At the MACE-MPA-0+D3(BJ) (machine-learned potential) level, gamma-gallium(II) selenide shows a volume per atom of 24.6 Å3/atom. Measurements on GaSe (P63/mmc) find a volume of 24.24 Å³/atom (diffraction).
At the PBE level, ordered W0.5Mo0.5N in #194 shows a volume per atom of 10.2 Å3/atom.
At the r2SCAN level, IrCu in Pm-3m shows a density of states within about 0.2 eV of the Fermi energy of 1.739 states/eV per atom, a mean magnitude of the group velocity on the Fermi surface of 3.184 10⁵ m/s and an energy relative to the P-1 phase of -141.9 meV/atom.
At the PBE level, Sc2PbSnO6 in Pmn21 shows a heat of formation of -2.39 eV per atom.
At the PBE level, Ta3AlC2 MAX phase shows a volume per atom of 13.4 Å3/atom. Measurements on Ta3AlC2 (P63/mmc) find a volume of 13.18 Å³/atom (293 K, diffraction).
At the r2SCAN level, ordered GaSe0.5S0.5 in #187 (remark: doubtful: it includes the strain energy of another functional's geometry) shows a heat of formation of -0.73 eV per atom.
At the PBEsol level, fluorite-type CoSi2 in Fm-3m shows a volume per atom of 12.6 Å3/atom. When CoSi2 (Fm-3m) is measured, the volume is 12.87 Å³/atom (diffraction).
According to r²SCAN+D3(BJ), AlB6N7 in #42 (at 2 GPa) has a calculated smallest valence-to-conduction band gap at the same k-point of 4.078 eV.